Computed values

PBE+D3 predicts that AuSe [C2/m] has a ΔHf of -0.04 eV/atom. Measurements on it find a formation enthalpy of -1.9 kcal/mol (α, 298 K).
revPBE+D3 predicts that thio-LISICON Li4GeS4 has a ΔHf of -1.16 eV/atom.
BLYP gives BaAg2SnS4 [I222] a ΔHf of -0.82 eV/atom.
r²SCAN+D3 predicts that LaPdBi [F-43m] has a ΔHf of -1.10 eV/atom.
HSE gives CsOH [Cmc2_1] a ΔHf of -1.29 eV/atom. Measurements on CsOH (II) find a formation enthalpy of -407 kJ/mol.
r²SCAN predicts that PbCl2-type SnCl2 has a ΔHf of -1.14 eV/atom. In the lab, SnCl2 (Pnma) shows a formation enthalpy of -325.1 kJ/mol (298 K).
vdW-DF2 gives rock-salt CrN [Fm-3m] a ΔHf of -0.51 eV/atom. Measurements on it find a formation enthalpy of -124 kJ/mol (cubic).
r²SCAN+D4 predicts that L12 Fe3Pt [Pm-3m] has a ΔHf of -0.15 eV/atom.
LDA gives B2 CsCl a ΔHf of -2.17 eV/atom. Experiment gives it a formation enthalpy of -443.04 kJ/mol (298 K).
GGA-PBEsol predicts that alpha-NaVO3 has a ΔHf of -2.34 eV/atom. Experimentally, it has a formation enthalpy of -1147.7 kJ/mol (298 K).
HSEsol predicts that defect chalcopyrite CdIn2Te4 [I-4] has a ΔHf of -0.47 eV/atom.
BLYP predicts that rock-salt YSb [Fm-3m] has a ΔHf of -1.20 eV/atom. In the lab, YSb (Fm-3m) shows a formation enthalpy of -249.3 kJ/mol, or -1.292 eV/atom (powder, high-temperature direct synthesis calorimetry).
vdW-DF3-opt2 gives chalcopyrite CuAlSe2 [I-42d] a ΔHf of -0.63 eV/atom.
GGA-PBE gives Ba2In2Se5 [Pbca] a ΔHf of -1.27 eV/atom.
MS2 gives Na3Sn2ClF6 [R-3c] a ΔHf of -2.36 eV/atom.
HSE gives LaPt [Cmcm] a ΔHf of -1.27 eV/atom. Experiment gives it a formation enthalpy of -199 kJ/mol (298 K, high temperature calorimetry).